DFT results

hieratite (K2SiF6), +3% uniaxial strain along [111], other dimensions held by HSEsol → calculated lowest direct bandgap 9.587 eV; vs observed: unstrained K2SiF6 (Fm-3m): optical gap 9.6 eV (powder, 7.3 K, exciton peak in synchrotron VUV luminescence excitation spectrum)
Ag2CO3 in P2_1/m, no. 11, -2.4% uniaxial strain along [010] by WC → average electron effective mass 0.81 m₀
β-Ti by DFT (LDA) → volume per atom 16.0 Å^3/atom; vs observed: volume 17.68 Å³/atom (298 K, diffraction)
rock-salt VN in Fm-3m by WC → density of states at the Fermi level 0.922 states/eV per atom, average electron speed at the Fermi level 4.264 10⁵ m/s
perovskite-type CdVO3 by DFT (r2SCAN) → DOS near E_F (about ±0.4 eV) 0.269 states/eV per atom, spin polarization near the Fermi level 98.98 %, largest local spin magnetic moment μ_spin 1.047 μ_B, energy per atom referenced to the Cmcm structure 7.42 meV atom⁻¹
SnBi4Te7 in P-3m1, no. 164, -1.5% biaxial strain in the (0001) plane by DFT (LDA) → E(ε) − E(0) 3.317 meV atom⁻¹, average of the two in-plane principal stresses (tension taken as positive) -1.119 GPa
Mg3B2MnO8 in Pmc2_1, no. 26 by DFT (r2SCAN) → largest local spin magnetic moment μ_spin 2.980 μ_B
GeBi2Te4, sheet, +1% biaxial strain in its plane by hybrid DFT (HSE06) (remark: doubtful: the step to a band edge, which was taken from another method's bands, may not hold here) → ionization potential (IP) 4.95 eV
Fe2PtNi in Pmmm, no. 47, -1.6% biaxial strain in the (010) plane by DFT-PBEsol → lattice parameter a 2.567 Å, lattice parameter b 3.679 Å, unit-cell parameter c 5.065 Å, D_calc 12.68 g/cm3, ⟨d_NN⟩ 2.459 Å, minimum distance from Pt to its nearest neighbors 2.533 Å
Ag6AlSb in Pmm2, no. 25, +1% uniaxial strain along [010] by DFT-PBE → volume per atom 18.6 Å^3/atom
CaCu5 in P6/mmm, +1% biaxial strain in the (11-20) plane by DFT-PBEsol → lattice parameter a 5.033 Å, unit-cell parameter c 4.020 Å, D_calc 6.809 g/cm3, ⟨d_NN⟩ 2.541 Å, minimum distance from Cu to its nearest neighbors 2.469 Å, maximum first-shell Cu–neighbour separation r_max 2.517 Å; vs observed: unstrained CaCu5 (P6/mmm): a = 5.082, c = 4.078 Å
HfZr2TiO8 in Pmm2, no. 25 by DFT (LDA) → maximum first-shell Zr–neighbour separation r_max 2.432 Å
MgCdTe2 in R3m, no. 160, -1% biaxial strain in the (0001) plane by DFT-PBE → harmonic mean of the directional hole effective masses 0.266 m₀
cubic HfO2 by WC → average electron effective mass 0.79 m₀
InBr in Pm-3m, no. 221 by PET-MAD-S 1.6 (machine-learned potential) → G_Hill 7.87 GPa, Hill Young's modulus E_H 21.21 GPa, C11 37.28 GPa, C12 16.10 GPa, C44 6.44 GPa, ν (Hill average) 0.347
YGaAl2O6 in R32, no. 155 by DFT (r2SCAN) → calculated band gap 3.18 eV
SnSiO4 in P2, no. 3, +1.5% uniaxial strain along [100] by DFT-PBEsol → E(ε) − E(0) 0.647 meV atom⁻¹, uniaxial tensile stress (negative in compression) 1.014 GPa
BaSrHf2O6 in I4/mmm, no. 139 by DFT-PBE → volume per atom 14.6 Å^3/atom
CsW2N6 in Fd-3m, no. 227 by DFT-PBE → volume per atom 17.2 Å^3/atom
W2Se3Te in P3m1, no. 156, at 4 GPa by rev-vdW-DF2 → calculated lowest direct bandgap 1.255 eV
Ba2SrTi3O9 in Cmmm, no. 65, +1.2% uniaxial strain along [100] by MACE-MPA-0 (machine-learned potential) → E(ε) − E(0) 1.525 meV atom⁻¹, uniaxial tensile stress (negative in compression) 3.151 GPa
WSi3C4 in P3m1, +2.25% biaxial strain in the (0001) plane, other dimensions held by DFT (r2SCAN) → DOS near E_F (about ±0.4 eV) 0.179 states/eV per atom, average of the two in-plane principal stresses (tension taken as positive) 11.71 GPa
Pt3PdSi2 in Amm2, no. 38, -1% biaxial strain in the (010) plane by MACE-MPA-0 (machine-learned potential) → E(ε) − E(0) 1.469 meV atom⁻¹, average of the two in-plane principal stresses (tension taken as positive) -1.596 GPa
Y2Si3O9 in P63/mcm by MACE-MPA-0 (machine-learned potential) → G_Hill 41.52 GPa, Hill Young's modulus E_H 112.0 GPa, ν (Hill average) 0.349, longitudinal acoustic velocity (polycrystalline average) 7.120 km/s, transverse acoustic velocity v_T in polycrystalline form 3.433 km/s, elastic Debye temperature θ_D 480.5 K
HgZnS2 in P3m1 by PBE+D3(BJ) → wavenumber of the lowest-lying optical phonon at the Brillouin zone centre (negative if imaginary) 35.95 cm⁻¹
In3AlP3As in P3m1, no. 156, -0.75% uniaxial strain along [0001] by DFT-PBEsol → volume per atom 24.6 Å^3/atom
Li2Cu3MnF8 in R-3m, no. 166 by PBE+U → ΔH_f -2.24 eV/atom
pyrargyrite Ag3SbS3 in R3c, +2.4% biaxial strain in the (0001) plane by HSE06@PBE → calculated lowest direct bandgap 1.784 eV
GaS in P6_3mc, no. 186 by HSE06@PBE → calculated band gap 2.22 eV; vs observed: GaS (2H beta layered hexagonal, P63/mmc): band gap 2.58 eV (300 K, optical absorption)
BAlNSb in Pmm2 by DFT-PBE → DOS near E_F (about ±0.2 eV) 0.276 states/eV per atom, average electron speed at the Fermi level 6.719 10⁵ m/s
FeTaO2Se2 in P2/m, +1.5% uniaxial strain along [001] by AM05 → calculated band gap 0.00 eV
V6FePt in Pm-3, no. 200 by SevenNet-l3i5 (machine-learned potential) → wavenumber of the lowest-lying optical phonon at the Brillouin zone centre (negative if imaginary) 111.2 cm⁻¹